Simulation summary

Within r2SCAN, Na$_{2}$Cd$_{3}$Pb (space group P6$_{3}$/mmc, #194) is found to have a formation energy per atom of -0.14 eV atom⁻¹. Mn5As2Se2 (space group Cccm) was studied in r2SCAN, where its formation energy per atom equals -0.64 eV atom⁻¹. Within PBE, YGa$_{6}$ (space group P4/nbm, #125) is found to have a theoretical density of 6.17 g/cm3, a decomposition energy ΔE$_{d}$ (compound minus competing phases) of -16 meV atom⁻¹, an E$_{coh}$ per atom of 3.17 eV atom⁻¹ and a DOS at the Fermi level of 0.18 per eV per atom. Within HSE06, T′-phase Pr$_{2}$CuO$_{4}$ (remark: 4f levels left out) is found to have a calculated smallest direct band-gap energy E$_{g}$,dir of 2.68 eV. Mn$_{2}$Fe$_{5}$O$_{12}$ (space group R$\bar{3}$, #148) was studied in r²SCAN+U, where its theoretical density equals 5.11 g/cm3 and its DOS at the Fermi level equals 0.367 per eV per atom. BeZr$_{2}$O$_{2}$N$_{2}$ (space group P2$_{1}$2$_{1}$2, #18) was studied in diffusion Monte Carlo on cohesion (with LDA's fixed nodes, against r²SCAN), where its diffusion Monte Carlo correction to the cohesive energy equals 0.04 eV atom⁻¹. Within r2SCAN, GdCu$_{2}$NiO$_{6}$ (space group P$\bar{1}$, #2) is found to have a theoretical density of 5.63 g/cm3, a decomposition energy ΔE$_{d}$ (compound minus competing phases) of 185 meV atom⁻¹ and an E$_{coh}$ per atom of 4.74 eV atom⁻¹. In experiments on Li2SO4 (P21/c), the density is 2.21 g/cm³ (288 K). Within PBE, Li$_{2}$SO$_{4}$ (space group Cmcm, #63) is found to have a theoretical density of 2.56 g/cm3, a decomposition energy ΔE$_{d}$ (compound minus competing phases) of 59 meV atom⁻¹ and an E$_{coh}$ per atom of 4.53 eV atom⁻¹. Cs$_{2}$AgF$_{5}$ (space group F222, #22) was studied in r2SCAN, where its theoretical density equals 4.40 g/cm3, its decomposition energy ΔE$_{d}$ (compound minus competing phases) equals 54 meV atom⁻¹ and its E$_{coh}$ per atom equals 3.21 eV atom⁻¹. Measurements on Ti3SiC2 (P63/mmc) find a density of 4.52 g/cm³ (theoretical density from lattice parameters). Ti3SiC2 (space group P63/mmc) was studied in r2SCAN, where its theoretical density equals 4.51 g/cm3, its decomposition energy ΔE$_{d}$ (compound minus competing phases) equals -9 meV atom⁻¹, its E$_{coh}$ per atom equals 6.59 eV atom⁻¹ and its DOS at the Fermi level equals 0.36 per eV per atom. alpha-MgH$_{2}$ was studied in r2SCAN, where its r2SCAN product of volumetric thermal expansion coefficient and isothermal bulk modulus at 300 K equals 1.12 MPa/K. As measured, AgSbS2 (C2/c) has a volume of 23.17 Å³/atom (diffraction). AgSbS$_{2}$ (space group Fd$\bar{3}$m, #227) was studied in r2SCAN, where its volume equals 21.3 A^3/atom. In the lab, CaCd2P2 (P-3m1) shows a band gap of 1.58 eV (powder, photoluminescence). Within PBEsol, CaCd$_{2}$P$_{2}$ (space group P$\bar{3}$m1, #164) is found to have a calculated energy band gap of 0.88 eV. Within r2SCAN, Ca2BeP2 (space group Pmmn) is found to have a formation energy per atom of -1.13 eV atom⁻¹. Within r2SCAN, PtRh$_{2}$O$_{4}$ (space group P2/m, #10) is found to have a formation energy per atom of -0.69 eV atom⁻¹. Rb$_{2}$Ba$_{4}$S$_{5}$ (space group P$\bar{3}$m1, #164) was studied in HSE06, where its calculated energy band gap equals 3.36 eV.